DFT results

CGe2Si5 (space group I-42m) (+1.5% shear strain between [110] and [001]) was studied in DFT (LDA) (remark: doubtful: the gap is so narrow that the bands may be crossed or inverted), where its computed band gap equals 0.11 eV. K2LiYI6 (space group Fm-3m) was studied in DFT (r2SCAN) (remark: without LO-TO splitting), where its top optical phonon equals 198 cm-1. Within optB88-vdW, monoclinic MoTeS₄ (space group P2/m, #10) is found to have a net moment of 0.33 μB/atom. tetragonal CaAgSiGe₂ (space group I4mm, #107) was studied in MS0, where its density of states within about 0.2 eV of the Fermi level equals 0.232 states/eV per atom. tetragonal Hf₄WCr (space group P4/mmm, #123) was studied in DFT (r2SCAN), where its density of states within about 0.2 eV of the Fermi level equals 1.254 states/eV per atom, its spin polarisation near the Fermi level equals -0.08 % and its largest spin moment on one atom equals 3.149 μB. Within DFT-PBEsol, orthorhombic ScZr₄Mg (space group Cmmm, #65) is found to have a density of 5.390 g/cm³, a mean distance to the nearest neighbour of 3.046 Å, a lattice constant a of 4.608 Å, a lattice constant b of 14.49 Å, a lattice constant c of 4.007 Å and a mean distance from the Mg site to its 12 nearest neighbours of 3.207 Å. tetragonal RbNiSe₂ (space group I-4m2, #119) was studied in hybrid DFT (HSE06), where its bulk modulus equals 32 GPa. Within DFT (r2SCAN), Ca3BBiO3 (space group P63/mmc) (on the lattice of Ca3BSbO3) (remark: without LO-TO splitting) is found to have a top optical phonon of 1277 cm-1. Within hybrid DFT (HSE06), CuCNS (space group P63mc) (+1% biaxial strain in the (10-10) plane, other dimensions held) is found to have a computed smallest direct gap of 3.672 eV. Experiment gives CuCNS (rhombohedral beta-CuCNS, R3m) a smallest direct gap of 3.84 eV (film, UV-vis absorption). Within HSE06+D3(BJ), trigonal TiPtSe₃Te (space group P3m1, #156) (on the lattice of HfPtSe3Te) is found to have a lowest optical phonon at the zone centre (negative if imaginary) of 29.90 cm⁻¹. FeRh2In (space group P4/mmm) (at 12 GPa) was studied in DFT (r2SCAN), where its net moment equals 1.14 μB/atom. Within r2SCAN+D3(BJ), rhombohedral TiSnPtS₆ (space group R3, #146) (+1.2% biaxial strain in the (0001) plane) is found to have a volume of 21.0 Å³/atom. trigonal Zn₆Se₅S (space group P31m, #157) was studied in optB86b-vdW+U (remark: doubtful: it includes the strain energy of another functional's geometry), where its energy of mixing from ZnS and ZnSe in the P63mc structure equals 3.640 meV/atom. GaSb2BAs4 (space group P3m1) was studied in hybrid DFT (HSE06) (remark: without LO-TO splitting), where its top optical phonon equals 546 cm-1. tetragonal CaLaPrZn (space group I4/mmm, #139) was studied in hybrid DFT (HSE06), where its density of states within about 0.4 eV of the Fermi level equals 0.776 states/eV per atom, its spin polarisation near the Fermi level equals 14.94 % and its largest spin moment on one atom equals 2.070 μB. TiAu4 (space group I4/m) was studied in DFT (r2SCAN), where its lowest optical phonon at the zone centre (negative if imaginary) equals 65.54 cm⁻¹. trigonal TiMo₃C₂P₂ (space group P3m1, #156) was studied in hybrid DFT (HSE06) (remark: without LO-TO splitting), where its top optical phonon equals 655 cm-1. Within DFT-PBEsol, WTaRuNi (space group Pmmm) is found to have a phonon-limited resistivity at 300 K of 13.0 μΩ cm. trigonal In₂GaAsSb₂ (space group P3m1, #156) was studied in mBEEF, where its volume equals 30.9 Å³/atom. rutile-type WO₂ (+0.5% biaxial strain in the (100) plane) was studied in DFT (r2SCAN), where its density of states within about 0.2 eV of the Fermi level equals 0.252 states/eV per atom, its Drude plasma energy (mean over directions) equals 4.094 eV, its resistivity times mean free path, ρλ (mean over directions) equals 17.14 10⁻¹⁶ Ω m², its energy relative to the unstrained cell equals 0.622 meV/atom and its mean in-plane stress, positive in tension equals 1.835 GPa. rhombohedral Cd₄SSe₂Te (space group R3m, #160) (-2% biaxial strain in the (10-10) plane) was studied in DFT-PBEsol, where its volume equals 28.1 Å³/atom. Ta2NbN3 (space group P63/mmc) was studied in DFT (r2SCAN), where its phonon-limited resistivity at 300 K equals 23.5 μΩ cm. tetragonal Na₂InGaSe₄ (space group I-42m, #121) was studied in DFT-PBEsol (remark: without LO-TO splitting), where its top optical phonon equals 265 cm-1. Within hybrid DFT (HSE06), tetragonal Ti₂AgIn (space group P4/mmm, #123) (remark: doubtful: it includes the strain energy of another functional's geometry) is found to have an energy of formation of -0.14 eV/atom. MnRhPtAl (space group F-43m) was studied in PBEsol+SOC, where its density of states within about 0.2 eV of the Fermi level equals 0.509 states/eV per atom, its largest spin moment on one atom equals 3.675 μB and its largest orbital moment on one atom, in size equals 0.038 μB. Within rVV10, PbAs2Te4 (space group R-3m) is found to have an energy of formation of -0.09 eV/atom. tetragonal Ti₅Ag₃ (space group P-4m2, #115) was studied in PET-OMat-S (machine-learned potential), where its bulk modulus equals 113 GPa. Within DFT (r2SCAN), orthorhombic Y₂ZrIn₂ (space group Immm, #71) is found to have an electron-phonon coupling constant λ of 0.503 and an electrons' mean free path at 300 K of 2.658 nm. orthorhombic Ga₂Al₂As₃Sb (space group Cmm2, #35) was studied in DFT (r2SCAN), where its hole mass (harmonic mean over directions) equals 0.172 m_e. MgZnSnO4 (space group Imma) was studied in DFT-PBEsol, where its static permittivity equals 10.1. Within PET-OMat-S+D3(BJ) (machine-learned potential), delta-GaSe (space group P6₃mc, #186) (remark: without LO-TO splitting) is found to have a top optical phonon of 300 cm-1. When GaSe (epsilon (2H) layered polytype, P-6m2) is measured, the highest zone-centre phonon is 307.1 cm⁻¹ (294 K, Raman scattering). Within DFT (r2SCAN), tetragonal LiYSe₂ (space group I4₁/amd, #141) is found to have a volume of 23.4 Å³/atom.